Computed values

PBEsol predicts that Li2RbBiI6 in Fm-3m has a volume of 51.7 Å^3/atom. PBE+D3(BJ) predicts that Mo2VReS8 in Pmm2 (biaxially strained by +3% in the (010) plane) has a volume of 17.5 Å^3/atom. Experimentally, Cs2SnI6 (Fm-3m) has a volume of 43.67 Å³/atom (293 K, diffraction). r2SCAN gives Cs2SnI6 double perovskite a volume of 46.1 Å^3/atom. PBEsol predicts that Zn2Ga3AlO8 in R-3m (biaxially strained by -0.75% in the (0001) plane) has a volume of 10.1 Å^3/atom. Measurements on GaN (P63mc) find a volume of 11.52 Å³/atom (diffraction). PBE+D3(BJ) predicts that α-GaN has a volume of 11.9 Å^3/atom. PBE gives W2GeSi3 in Amm2 a volume of 14.1 Å^3/atom. PBEsol gives TiMn2B6 in R-3m a volume of 7.7 Å^3/atom. PET-OMAD-S (machine-learned potential) gives Ga7AlP3As5 in Cm (+3% uniaxial strain along [001]) a volume of 22.1 Å^3/atom.